{"compound": "hexagonal YNi3Ag2", "space_group": "P6/mmm, #191", "method": "MACE-MPA-0 (machine-learned potential)", "cell volume per atom [Å³/atom]": 16.5}
{"compound": "monoclinic Sc2CuAgSn2S6", "space_group": "Cm, #8", "system": "under uniaxial strain of +2% in the [100] direction", "method": "DFT-PBEsol", "cell volume per atom [Å³/atom]": 20.7}
{"compound": "tetragonal Ni8Sn", "space_group": "I4/mmm, #139", "system": "-3% equibiaxial strain in (001)", "method": "HSE03", "remark": "doubtful", "cell volume per atom [Å³/atom]": 11.7}
{"compound": "hexagonal SnCdSe2", "space_group": "P63mc, #186", "method": "r2SCAN+rVV10", "cell volume per atom [Å³/atom]": 29.1}
{"compound": "ReRh2", "space_group": "Cmcm", "method": "r2SCAN+SOC", "cell volume per atom [Å³/atom]": 13.9}
{"compound": "10H-ZnS", "space_group": "P63mc", "system": "-0.8% biaxial strain in the (0001) plane", "method": "DFT-PBEsol", "cell volume per atom [Å³/atom]": 19.0, "experiment": "unstrained ZnS (10-layer polytype, P63mc): volume = 19.76 Å³/atom (diffraction)"}
{"compound": "orthorhombic Zn2Cl3Br", "space_group": "Pmm2, #25", "method": "PET-OMat-S+D3(BJ) (machine-learned potential)", "cell volume per atom [Å³/atom]": 25.2}
{"compound": "CdHg4Se2Te3", "space_group": "I-4m2", "method": "DFT-PBEsol", "cell volume per atom [Å³/atom]": 32.1}
{"compound": "cubic perovskite magnesium titanate", "method": "LDA+U", "cell volume per atom [Å³/atom]": 10.8, "experiment": "MgTiO3 (R-3): volume = 10.25 Å³/atom (diffraction)"}
{"compound": "tetragonal Ti4RhPd", "space_group": "P4/mmm, #123", "method": "OFR2", "cell volume per atom [Å³/atom]": 15.3}
{"compound": "orthorhombic Sc4P3S", "space_group": "Cmmm, #65", "method": "MACE-MPA-0 (machine-learned potential)", "cell volume per atom [Å³/atom]": 18.5}
{"compound": "tetragonal MnRh2Al3", "space_group": "P4/mmm, #123", "system": "+0.75% equibiaxial strain in (001)", "method": "DFT-r2SCAN", "cell volume per atom [Å³/atom]": 13.4}